r²SCANh run on BeS in P4/nmm finished: calculated VBM–CBM gap = 4.32 eV; vs lab value: BeS (F-43m): band gap 5.5 eV
r²SCAN+SOC run on Rb₂SICl₃Br₂ in Fmm2, No. 42 finished: calculated VBM–CBM gap = 1.37 eV
r²SCAN+SOC run on Mo₄N₃ in I4/mmm, No. 139 finished: formation enthalpy = -0.24 eV per atom
HSEsol+SOC run on Zn₂AuHf in Fm3̄m, No. 225 finished: volume = 15.9 Å3/atom
DFT (PBEsol) run on Al₃PAs₂ in Pmm2, No. 25 (remark: doubtful) finished: static dielectric constant κ = 11.2
GAM run on stannite-type SnCdCu₂Te₄ finished: lowest q = 0 optical phonon frequency ν_opt (minus sign if imaginary) = 42.80 1/cm
rVV10 run on AuPSeS in P1, No. 1 finished: highest zone-center phonon frequency of the computed cell = 517.9 1/cm, excess enthalpy over a mechanical mixture of Pm AuPS₂ and Pm AuPSe₂ = 1.396 meV atom⁻¹
DFT-LDA run on Mn8BC3 in P422 (remark: doubtful: it includes the strain energy of another functional's geometry) finished: excess enthalpy over a mechanical mixture of I4/mcm Mn₂B and I4/mcm Mn₂C = -148.8 meV atom⁻¹
r2SCAN meta-GGA run on Nb5Zn in P-62m finished: formation enthalpy = 0.21 eV per atom
HSE06 hybrid DFT run on BeMg₂Se₃ in Cc, No. 9 finished: density ρ = 3.564 g/cm3, mean nearest-neighbour (NN) spacing = 2.353 Å, unit cell dimension a = 6.929 Å, lattice parameter b = 12.16 Å, unit-cell parameter c = 6.856 Å, ∠(a, c) of the conventional cell = 108.2 degrees
HSE06+D3(BJ) run on LiZnCl3 in Cmc21 finished: lowest q = 0 optical phonon frequency ν_opt (minus sign if imaginary) = 40.86 1/cm
r²SCAN+SOC run on HgCu₂GeS₂Te₂ in Fmm2, No. 42, biaxially strained by -0.8% in the (010) plane finished: volume = 23.8 Å3/atom
DFT (PBEsol) run on Sr2Mg2PdPtSi4 in C222 finished: formation enthalpy = -0.63 eV per atom
r²SCAN+D3(BJ) run on Te₂Se in P6₃mc, No. 186, uniaxially strained by +3% along [11̄00], zero transverse strain (remark: without LO-TO splitting) finished: ω_max(Γ) = 196 1/cm
r2SCAN meta-GGA run on pyrochlore Zr₂Lu₂O₇ finished: formation enthalpy = -3.71 eV per atom
PBE0 run on double perovskite NbScBa₂O₆ finished: calculated minimum direct band gap = 4.961 eV
DFT-LDA run on ZnBeI₃Br in P1, No. 1 (remark: doubtful) finished: reciprocal of the direction-averaged inverse hole effective mass = 1.647 mₑ
DFT-LDA run on Co2FeAl in Fm-3m finished: N(E) within ~0.2 eV of E_F = 0.468 states/eV per atom, average v_F = 3.999 10⁵ m/s, spin polarisation in the vicinity of the Fermi level = -4.63 %, maximum spin magnetic moment on a single atom = 2.549 μ_B; vs lab value: CoFe0.5Al0.5 (Pm-3m): ordered moment 2.68 μB (film, 10 nm, for Fe, 300 K, XMCD sum rules)
HSE06 hybrid DFT run on LaP2O4I in P4/mmm (remark: doubtful; without LO-TO splitting) finished: ω_max(Γ) = 532 1/cm
HSE06 hybrid DFT run on Al₂Ru₄TaTi in P4/mmm, No. 123 finished: calculated VBM–CBM gap = 0.00 eV
LAK run on SnGaSb in P3̄m1, No. 164, uniaxially strained by +3% along [11̄00], zero transverse strain finished: N(E) within ~0.2 eV of E_F = 0.017 states/eV per atom
r2SCAN meta-GGA run on Sc₃NaK₂Se₆ in Cm, No. 8 finished: volume = 25.4 Å3/atom
HSE06 hybrid DFT run on ordered Sn₀.₁Ge₀.₃Si₀.₆ in I4̄m2, No. 119 finished: volume = 22.2 Å3/atom
r²SCAN+rVV10 run on Cs₂PoBrCl₅ in I4mm, No. 107 (remark: doubtful: it includes the strain energy of another functional's geometry) finished: formation enthalpy = -1.66 eV per atom
DFT (PBEsol) run on Mg₂BaO₃ in Immm, No. 71, at a pressure of 4 GPa finished: static dielectric constant κ = 15.2
optB86b-vdW run on Hf2ZrTaSi2 in Fmm2 finished: volume = 17.9 Å3/atom
BEEF-vdW run on CsH₂I in Pmmn, No. 59 (remark: doubtful: it relaxed to a cell whose proportions differ from the given one's by over 8%) finished: formation enthalpy = -0.88 eV per atom
r2SCAN meta-GGA run on AlCu₂Rh in F4̄3m, No. 216 (remark: without LO-TO splitting) finished: ω_max(Γ) = 305 1/cm
PET-OMat-S (machine-learned potential) run on ZnRh₂Ba₂ in Immm, No. 71 finished: bulk modulus = 40 GPa
DFT (PBEsol) run on Ga₂FeSe₄ in I4̄, No. 82 finished: N(E) within ~0.2 eV of E_F = 0.512 states/eV per atom, spin polarisation in the vicinity of the Fermi level = -99.46 %, maximum spin magnetic moment on a single atom = 3.166 μ_B
DFT (PBEsol) run on pyrite-type tin dioxide, [110], [001] shear strain component = +2.25% finished: lowest q = 0 optical phonon frequency ν_opt (minus sign if imaginary) = 88.59 1/cm
PET-MAD-S 1.6 (machine-learned potential) run on lead hexafluorozirconate (PbZrF₆) in Fm3̄m, No. 225 finished: volume = 22.5 Å3/atom